First-principles data

[r2SCAN] L21 MnCo2Sn: lattice constant a = 5.952 Å, density = 9.185 g/cm³, mean distance to the nearest neighbour = 2.577 Å, shortest distance from Mn to its first shell of neighbours = 2.577 Å, longest distance from Mn to its first shell of neighbours = 2.577 Å [measured: a = 6 Å (L2_1 full Heusler)]
[LDA+U] F2 Fe1 O2 Sr2 (I4/mmm, No. 139): largest spin moment on one atom = 3.600 μB
[SevenNet-0 (machine-learned potential)] CoSn2 (cobalt distannide) (I4/mcm, No. 140): energy of formation = -0.10 eV per atom
[BLYP] O8 S1 Se1 W2 (Cm, No. 8): density of states within about 0.4 eV of the Fermi level = 0.223 states/eV per atom
[PBEsol] Se5 Te1 (C2, No. 5): bulk modulus = 30 GPa
[r2SCAN+rVV10] Cl6 Cs1 Ge1 K1 (F-43m, No. 216): volume = 27.1 Å³ per atom
[PBEsol+SOC] Fe1 Ge1 Rh1 Ru1 (F-43m, No. 216): net moment = 1.06 μB per atom
[MACE-MPA-0 (machine-learned potential)] Pd1 Ta2 (P4/nmm, No. 129): energy of formation = -0.29 eV per atom